Computed values

| Formula | Symmetry | Case | Method | Remark | Electron affinity [eV] | measured |
|---|---|---|---|---|---|---|
| Pb5S2Se3 (100) | Immm | 8.5-Å-thick slab | LDA | - | 3.7 | - |
| InSbSSe2 | - | two-dimensional crystal | GGA-PBEsol | doubtful | 4.6 | - |
| ScTeI | Pmmn | two-dimensional crystal, 3 monolayers | HISS | - | 4.1 | - |
| Cd2In2O5 (11-20) | R3m | 3.5-Å-thick slab | GGA-PBEsol | - | 4.9 | - |
| SnSe | I4/mmm | (110) surface, 9.1 Å film | HSE | - | 4.0 | SnSe (orthorhombic (GeS-type, Pnma)): electron affinity 4.03 eV ((100) face, photoemission plus optical absorption) |
| Ta2SnO6 | C2/m | (010) surface, 5.8 Å film | GGA-PBEsol | - | 3.2 | - |
| BaMg2As2 (100) | I4/mmm | 8.6-Å-thick slab | TASK | - | 2.1 | - |
| InGaTe2 (101) | I4/mcm | 7.8-Å-thick slab | r²SCAN | - | 4.0 | - |